Computed values

## monoclinic VSCl [C2/m, monoclinic], freestanding sheet, layer count 1
LDA results
remark: doubtful
ΔEf: -1.37 eV/atom

## rhombohedral NiFe [R3m, rhombohedral], platinum substituting for nickel (site 3 of 4), 6.25% Pt substitution
GGA-PBEsol results
DOS near EF (about ±0.4 eV): 1.159 states/eV per atom
spin polarization around the Fermi energy: -29.34 %
net magnetic moment of the simulation cell (spin only): 49.43 μB
maximum local spin moment: 2.616 μB

## hexagonal TiMnSb [P63/mmc, hexagonal]
GGA-PBEsol results
ΔEf: -0.22 eV/atom

## tetragonal La2Pd5P2 [P4/mmm, tetragonal]
SCAN+rVV10 results
DOS near EF (about ±0.4 eV): 0.285 states/eV per atom

## rhombohedral SrBiO3 [R3, rhombohedral], neutral strontium vacancy defect (site 1 of 2), cell size N_atoms = 30
TM results
remark: doubtful
net magnetic moment of the simulation cell (spin only): 0.250 μB
maximum local spin moment: 0.041 μB

## tetragonal Mg2MnRh3 [P4/mmm, tetragonal], neutral manganese-on-rhodium antisite defect (8-fold site), cell size N_atoms = 24
vdW-DF2 results
DOS near EF (about ±0.4 eV): 0.726 states/eV per atom
spin polarization around the Fermi energy: -5.53 %
net magnetic moment of the simulation cell (spin only): 3.977 μB
maximum local spin moment: 3.344 μB

## tetragonal Ca2Cu4Zn3Al [P-4m2, tetragonal], neutral aluminum-on-copper antisite defect (site 3 of 3), cell size N_atoms = 30
GGA-PBEsol results
DOS near EF (about ±0.4 eV): 0.429 states/eV per atom

## orthorhombic CsK2Au2(100) [Cmc21, orthorhombic], slab thickness = 10.3 Å
r²SCAN results
theoretical band gap: 0.00 eV

## Engel's salt (KMgH9C2O10), neutral oxygen self-interstitial, vs. pure elements, 46 atoms/cell
GGA-PBEsol results
defect formation enthalpy ΔHf: 3.23 eV

## Ti4NbNi3Ge4 [Pm], Pd substituting for Ni (3-fold site), 1 in 6
HSE results
DOS near EF (about ±0.4 eV): 0.448 states/eV per atom

## YGaSe2 [R-3m], (11-20) surface, 8.1 Å film
r²SCAN results
E_vac − E_VBM: 4.33 eV

## tetragonal Sr2Pd5P2 [P4/mmm, tetragonal], neutral palladium vacancy defect (12-fold site), vs. pure elements, 36 atoms/cell
r²SCAN results
defect formation enthalpy ΔHf: 0.85 eV

## orthorhombic In2Te(100) [Cmcm, orthorhombic], slab thickness = 4.3 Å
HSE12s results
remark: doubtful: it includes the strain energy of another functional's geometry
surface energy: 0.28 J m⁻²

## monoclinic Pt3TiTeSe7 [Cm, monoclinic]
r2SCAN+D3(BJ) results
a: 11.65 Å
lattice parameter b: 7.386 Å
cell parameter along the c axis: 8.444 Å
volumetric mass density: 8.031 g/cc
avg. NN distance rNN: 2.494 Å
∠(a, c) of the conventional cell: 131.6 degrees

## PbSnO3 [R-3], (11-20) surface, 10.9 Å film
HSE12s+SOC results
CBM depth below vacuum: 3.09 eV

## MnFe2Ni2 [R-3m]
AM05 results
DOS near EF (about ±0.4 eV): 1.248 states/eV per atom
spin polarization around the Fermi energy: -25.78 %
maximum local spin moment: 2.971 μB

## rhombohedral Nb2CSb [R-3m, rhombohedral]
GGA-PBEsol results
bulk elastic modulus: 179 GPa

## rhombohedral PtNi3(10-10) [R-3m, rhombohedral], slab thickness = 5.3 Å
MEAM (force field) results
surface energy: 1.74 J m⁻²

## monoclinic ordered MoSe1.8Te0.2 [Cm, monoclinic]
HSE06+D3(BJ) results
theoretical minimum direct band gap: 1.879 eV
experiment: MoSe1.8Te0.2 (alloy, P63/mmc): optical gap = 1.49 eV (1 layer, photoluminescence peak)

## Hg2Zn2OF6 [Fd-3m]
DD-RSH-CAM results
theoretical width of the largest electronic gap close to EF: 4.495 eV
theoretical energy separation between the highest filled and lowest empty states: 4.495 eV

## orthorhombic ordered InAs0.25Sb0.75 [Pmm2, orthorhombic], neutral hydrogen at an interstitial site, vs. pure elements, 32 atoms/cell
GGA-PBEsol results
defect formation enthalpy ΔHf: 1.24 eV

## Co3Cu3Al8 [P-1], neutral Cu vacancy (10-fold site), 28-atom cell, from the pure elements
LDA results
remark: doubtful: it includes the strain energy of another functional's geometry
defect formation enthalpy ΔHf: 1.15 eV

## tetragonal Rh4Cu [I4/m, tetragonal]
GGA-PBEsol results
remark: without LO-TO splitting
highest phonon wavenumber at q = 0 (without LO–TO splitting): 232 cm⁻¹

## tetragonal V8Mo(101) [I4/mmm, tetragonal], slab thickness = 8.5 Å
r2SCAN+SOC results
remark: doubtful: it includes the strain energy of another functional's geometry
surface energy: 2.81 J m⁻²

## BaPt2Ga2, (100) thin film, ~9 Å thick
r²SCAN results
DOS near EF (about ±0.2 eV): 0.434 states/eV per atom

## orthorhombic CrCo2(001) [Cmcm, orthorhombic], slab thickness = 7.8 Å
GGA-PBEsol results
remark: doubtful
surface energy: 3.12 J m⁻²

## tetragonal BeAg2SiS4 [I-4, tetragonal], boron substituting for silicon, substitution level 1/5
r²SCAN results
substitution energy: 1.97 eV

## hexagonal BaAg2Al(10-10) [P63/mmc, hexagonal], slab thickness = 11.9 Å
HSE results
theoretical band gap: 0.00 eV

## monoclinic Ba3Ag4In2 [C2/m, monoclinic]
GGA-PBEsol results
ΔEf: -0.30 eV/atom

## monoclinic LaScTl2Se4 [P2/m, monoclinic], cadmium substituting for thallium (site 2 of 2), substitution level 1/8
HSE06+SOC results
remark: doubtful: a hybrid seldom loses a moment, so this one has probably kept a false state from its start
theoretical width of the largest electronic gap close to EF: 0.996 eV
theoretical energy separation between the highest filled and lowest empty states: 0.000 eV
net magnetic moment of the simulation cell (spin only): 0.000 μB
maximum local spin moment: 0.000 μB

## monoclinic CaTiGe2O7 [C2, monoclinic], phosphorus substituting for oxygen (site 2 of 4), substitution level 1/21
r2SCAN+D3(BJ)-ATM results
remark: doubtful: it includes the strain energy of another functional's geometry
substitution energy: 6.17 eV

## tetragonal LaPdCuSn2(100) [P4/nmm, tetragonal], slab thickness = 9.0 Å
HISS results
remark: doubtful: it includes the strain energy of another functional's geometry
surface energy: 1.13 J m⁻²